Simulation summary

According to PBEsol, AuNaSe (space group No. 194) has a unit-cell parameter a of 4.387 angstrom, a c lattice constant of 8.137 angstrom, a theoretical density of 7.319 g/cm3, a mean NN distance of 2.772 angstrom and a shortest interatomic distance of 2.533 angstrom.
At the PBEsol level, TiSnPb2O6 (space group No. 99) shows a unit-cell parameter a of 3.993 angstrom and a c lattice constant of 8.174 angstrom.
At the PBE level, ordered Ga0.75Al0.25N (space group No. 8) shows a unit-cell parameter a of 10.58 angstrom, a unit-cell edge length b of 3.191 angstrom and a c lattice constant of 11.05 angstrom.
At the LDA level, a selenium-on-chlorine substitution (Se(Cl)) in copper(I) chloride-IV (1-in-16 replacement) shows a unit-cell parameter a of 6.360 angstrom, a mean dopant-site bond length (CN = 4) of 2.302 angstrom and a change in cell volume per atom of 0.856 %.
At the PBE+D3(BJ) level, a chlorine-on-tellurium substitution (Cl(Te)) (3-fold site) in PdPtTe2S2 (space group No. 6) (1-in-8 replacement) shows a unit-cell parameter a of 4.733 angstrom, a unit-cell edge length b of 3.801 angstrom, a c lattice constant of 6.659 angstrom, a mean dopant-site bond length (CN = 3) of 2.532 angstrom and a change in cell volume per atom of -0.181 %.
According to PBE, strontium nickel molybdate (space group No. 87) (remark: not the ground state) has a unit-cell parameter a of 5.571 angstrom, a c lattice constant of 7.986 angstrom, a theoretical density of 5.705 g/cm3, a mean NN distance of 2.078 angstrom and a shortest interatomic distance of 1.929 angstrom. In experiments on it, a = 5.54, c = 7.89 Å.
According to PBEsol, Zn4ScNaN4 (space group No. 10) has a unit-cell parameter a of 5.774 angstrom, a unit-cell edge length b of 3.343 angstrom and a c lattice constant of 5.821 angstrom.
According to PBEsol, an arsenic-on-tin substitution (As(Sn)) in ordered Si0.5Sn0.5 (space group No. 216) (1-in-16 replacement) has a unit-cell parameter a of 5.983 angstrom, a mean dopant-site bond length (CN = 4) of 2.486 angstrom and a change in cell volume per atom of -0.715 %.